Benchmark for Sr2CaBi2Cu2O8 (I4/mmm)

Density: experiment: 6.4 g/cm³ (2212); 6.5 g/cm³ (Bi-2212, approximate value, X-ray density) | calculated: r2SCAN+rVV10 6.94 g/cm³; r2SCAN 6.82 g/cm³; PBE+D3(BJ) 6.869 g/cm³
Lattice constant a: experiment: 3.836 Å; 3.8 Å; 3.825 Å (powder X-ray diffraction); 3.82 Å (tetragonal, ceramic, tetragonal subcell, X-ray powder diffraction) | calculated: PBE+D3(BJ) 3.724 Å
Lattice constant c: experiment: 30.9 Å (2212 layered perovskite, Sr-rich, about Sr2.2Ca0.8); 30.6 Å (2212, single crystal, measured cations Bi:Sr:Ca:Cu 33:30:15:29, oxygen content not determined, X-ray diffraction); 30.66 Å (Bi2212); 31 Å (80 K phase (2212), single crystal, approximate, grown from Bi:Sr:Ca:Cu = 1.75:2:1:2 starting mixture, X-ray diffraction) | calculated: PBE+D3(BJ) 30.97 Å